crystal; symmetry; case; functional; remark; result; measured
AsFe6Ga; P-6m2; spins alternating (0001) planes; PBEsol; -; magnetization M 0.01 μ_B/atom; -
AgAsO2; P4mm; on the lattice of AgSbO2; LDA; doubtful; average DOS within approximately ±0.2 eV of the Fermi level 0.193 states/eV per atom; -
N2SiZn; P3m1; +1.2% biaxial strain in the (0001) plane; LDA; -; V/N 10.3 Å3/atom; -
Co9NbTaTi; Amm2; +2% uniaxial strain along [100]; TPSS; doubtful; magnetization M 0.51 μ_B/atom; -
ordered MgSn0.5Ge0.5N2; Pc; -; PET-MAD-S 1.6+D3(BJ) (machine-learned potential); -; lowest zone-centre optic mode frequency (negative when imaginary) 133.9 cm⁻¹; -
Mn3NRh; Pm-3m; -; PBEsol; doubtful; "lattice parameter a 3.706 Å; density 9.192 g cm⁻³; average nearest-neighbour interatomic distance 2.006 Å; shortest Mn–neighbor distance in the first coordination shell 1.853 Å; d_max from Mn to its first coordination shell 1.853 Å"; -
ordered Cd0.5Zn0.5MnSe2; Pm; +3% biaxial strain in the (100) plane; PBE; -; "lattice parameter a 7.048 Å; cell parameter along the b axis 4.303 Å; cell parameter along the c axis 7.460 Å; density 4.725 g cm⁻³; average nearest-neighbour interatomic distance 2.531 Å; shortest Se–neighbor distance in the first coordination shell 2.473 Å"; -
HfMoN2; P-6m2; -1.5% biaxial strain in the (0001) plane; PET-OMAD-S (machine-learned potential); -; lowest zone-centre optic mode frequency (negative when imaginary) 109.3 cm⁻¹; -
AlRh4SbZr2; R-3m; -; PBE; doubtful: it includes the strain energy of another functional's geometry; formation enthalpy -0.82 eV per atom; -
ordered Si0.25Ge0.75C; P-43m; +2% uniaxial strain along [001]; PBEsol; -; "density 5.267 g cm⁻³; average nearest-neighbour interatomic distance 1.933 Å; shortest C–neighbor distance in the first coordination shell 1.906 Å; d_max from C to its first coordination shell 1.979 Å; strain averaged over the two transverse directions -0.495 %"; -
hexagonal SZn; -; +1% biaxial strain in the (10-10) plane; PBE; -; V/N 20.5 Å3/atom; unstrained SZn (P63mc): volume = 19.81 Å³/atom (diffraction)
SiGe11; P3m1; -; PBEsol; -; "elastic constant C44 39.14 GPa; Poisson's ratio (Voigt–Reuss–Hill average) 0.222; HV (empirical estimate) 7.162 GPa; longitudinal wave velocity of the polycrystalline aggregate 5.109 km/s; polycrystalline transverse sound velocity 3.056 km/s; Debye temperature (elastic) 356.4 K"; -
RuSi2; Fm-3m; -; PBE; -; "average DOS within approximately ±0.2 eV of the Fermi level 0.781 states/eV per atom; mean Fermi velocity ⟨vF⟩ 5.340 10⁵ m/s"; -
δ2-MoN; -; -; PBE; -; V/N 10.2 Å3/atom; MoN (P63mc): volume = 10.01 Å³/atom (diffraction)
AgBr2Cu; P3m1; -; PW91; -; reciprocal of the direction-averaged inverse hole effective mass 0.520 mₑ; -
CdSe; -; free-standing 2D crystal; LDA; -; lowest zone-centre optic mode frequency (negative when imaginary) 80.01 cm⁻¹; -